{"compound": "LiMgAuS2", "space_group": "Pccm", "method": "r²SCAN", "mean atomic volume [Å3/atom]": 20.1}
{"compound": "SrCa2MgF8", "space_group": "P2/m", "method": "r²SCAN", "mean atomic volume [Å3/atom]": 13.3}
{"compound": "CaLaAuIn", "space_group": "F-43m", "method": "r²SCAN", "mean atomic volume [Å3/atom]": 27.6}
{"compound": "CsMnO2", "space_group": "C2/c, no. 15", "method": "r²SCAN+U", "mean atomic volume [Å3/atom]": 23.6}
{"compound": "indium orthotantalate", "space_group": "C2/m, no. 12", "method": "r²SCAN", "mean atomic volume [Å3/atom]": 14.2, "expt.": "InTaO4 (P2/c): volume = 11.98 Å³/atom (diffraction)"}
{"compound": "BiBr8CsSn2", "space_group": "P-1, no. 2", "method": "r²SCAN+rVV10", "mean atomic volume [Å3/atom]": 36.5}
{"compound": "Mg4Ag", "space_group": "I4/mmm", "method": "r²SCAN", "mean atomic volume [Å3/atom]": 20.6}
{"compound": "Pr5Sn3", "space_group": "I4/mcm", "method": "r²SCAN", "mean atomic volume [Å3/atom]": 31.9}
{"compound": "Br4MnNa", "space_group": "C2/c, no. 15", "method": "r²SCAN+U+rVV10", "mean atomic volume [Å3/atom]": 27.8}
{"compound": "C8H12N6O7", "space_group": "P21", "method": "r²SCAN+rVV10", "mean atomic volume [Å3/atom]": 9.2}
{"compound": "FePd2Rh", "space_group": "Pmmn, no. 59", "method": "r²SCAN", "mean atomic volume [Å3/atom]": 14.2}
{"compound": "Ba2FeInO5", "space_group": "Cmc21, no. 36", "method": "r²SCAN+U", "mean atomic volume [Å3/atom]": 15.9}
{"compound": "SrNi2Ir", "space_group": "R-3m", "method": "r²SCAN", "mean atomic volume [Å3/atom]": 19.4}
{"compound": "Au2Ba8CuRh", "space_group": "P2/m, no. 10", "method": "r²SCAN", "mean atomic volume [Å3/atom]": 46.6}
{"compound": "Mg11PdSr", "space_group": "C2/m, no. 12", "method": "r²SCAN", "mean atomic volume [Å3/atom]": 23.3}
{"compound": "H8IN4P", "space_group": "P4/nbm, no. 125", "method": "r²SCAN+rVV10", "mean atomic volume [Å3/atom]": 12.0, "expt.": "volume = 12.34 Å³/atom (diffraction)"}
{"compound": "FeGaNbRh", "space_group": "F-43m, no. 216", "method": "r²SCAN", "mean atomic volume [Å3/atom]": 14.2}
{"compound": "LaP3Y2", "space_group": "P-3m1, no. 164", "method": "r²SCAN", "mean atomic volume [Å3/atom]": 24.6}
{"compound": "InPdSn2", "space_group": "P21/m, no. 11", "method": "r²SCAN", "mean atomic volume [Å3/atom]": 22.9}
{"compound": "Mn3VO6", "space_group": "Cmc21", "method": "r²SCAN+U", "mean atomic volume [Å3/atom]": 11.6}
{"compound": "GaIn2Rh2", "space_group": "Immm, no. 71", "method": "r²SCAN", "mean atomic volume [Å3/atom]": 17.6}
{"compound": "C2GeInMn4", "space_group": "P-6m2, no. 187", "method": "r²SCAN", "mean atomic volume [Å3/atom]": 12.1}
{"compound": "Cr2LiO10P3", "space_group": "P21/m, no. 11", "method": "r²SCAN+U", "mean atomic volume [Å3/atom]": 11.4}
{"compound": "HfNTi4", "space_group": "C2/c, no. 15", "method": "r²SCAN", "mean atomic volume [Å3/atom]": 15.8}